First-principles data

formula	space group	system	method	result	experimental value
cadmium selenite (CdSeO3)	Pnma	-	DFT-PBEsol	a-axis lattice constant 6.285 Å; b-axis lattice constant 8.082 Å; c-axis length 5.320 Å	a = 6.277, b = 8.085, c = 5.294 Å (298 K, diffraction, on the paper's own axes)
Li2Na2TeSe	R3m	-	DFT-PBEsol	a-axis lattice constant 4.723 Å; c-axis length 23.06 Å	-
CaCdAsBr	P-6m2	-	DFT-PBEsol	a-axis lattice constant 4.775 Å; c-axis length 6.046 Å; theoretical density 4.275 g/cm3; average nearest-neighbor distance ⟨dNN⟩ 2.757 Å; closest atom–atom distance 2.757 Å	-
In4TeSe2S	P3m1	-	PBE+D3(BJ)	a-axis lattice constant 4.057 Å; c-axis length 16.74 Å	-
Ge4Si	I-4m2	-	DFT-PBE	a-axis lattice constant 4.031 Å; c-axis length 28.52 Å	-
vacancy-ordered double perovskite Cs2TeCl6	Fm-3m	-	DFT-PBE	a-axis lattice constant 10.81 Å	a = 10.47 Å (K2PtCl6 type (J1_1))
ScAlN2	R-3m	-	DFT-PBE	a-axis lattice constant 3.057 Å; c-axis length 14.82 Å	-
SnSi3	P3m1	-	DFT-PBEsol	a-axis lattice constant 4.013 Å; c-axis length 6.663 Å; theoretical density 3.626 g/cm3; average nearest-neighbor distance ⟨dNN⟩ 2.415 Å; average distance from Sn to its 4 nearest neighbors 2.542 Å	-
Zn3MgO4	Pm	Ni_Zn (site 2 of 6), on 1 of 12 sublattice sites	DFT-PBEsol	a-axis lattice constant 5.552 Å; b-axis lattice constant 3.246 Å; c-axis length 10.67 Å; average nearest-neighbor distance at the 4-coordinate dopant site 1.949 Å; change in cell volume per atom -0.270 %	-
rock-salt ZrC	Fm-3m	-	DFT-PBE	a-axis lattice constant 4.709 Å; theoretical density 6.568 g/cm3; average nearest-neighbor distance ⟨dNN⟩ 2.354 Å; average distance from C to its 6 nearest neighbors 2.354 Å	a = 4.683 Å (NaCl type, 296 K), density 6.7 g/cm³ (ceramic, bulk density)
Sn4SiGe5	Imm2	Sb substituting for Sn (site 2 of 4), 25% Sb	DFT-r2SCAN	a-axis lattice constant 4.338 Å; b-axis lattice constant 4.325 Å; c-axis length 29.49 Å; average nearest-neighbor distance at the 4-coordinate dopant site 2.652 Å; change in cell volume per atom 1.514 %	-
TaAlCSi	R3m	Ag substituting for Al, 14.3% Ag	DFT-PBE	a-axis lattice constant 3.080 Å; c-axis length 19.81 Å; average nearest-neighbor distance at the 3-coordinate dopant site 2.420 Å; change in cell volume per atom 1.814 %	-
WMo2Pt6	C2/m	-	DFT-PBEsol	a-axis lattice constant 9.153 Å; b-axis lattice constant 2.747 Å; c-axis length 11.41 Å	-
Sn2AuPd2	P3m1	-	DFT-PBEsol	a-axis lattice constant 4.450 Å; c-axis length 5.590 Å; theoretical density 11.21 g/cm3; average nearest-neighbor distance ⟨dNN⟩ 2.686 Å; closest atom–atom distance 2.611 Å	-
CdZn3O4	Pm	Cu substituting for Zn (site 1 of 3), 1 in 12	DFT-r2SCAN	a-axis lattice constant 5.333 Å; b-axis lattice constant 3.308 Å; c-axis length 5.848 Å; average nearest-neighbor distance at the 4-coordinate dopant site 1.999 Å; change in cell volume per atom -0.166 %	-
Pb2SSe	Pm	-	DFT-PBE	a-axis lattice constant 4.346 Å; b-axis lattice constant 4.321 Å; c-axis length 6.134 Å; cell angle beta (conventional cell) 90.41 °	-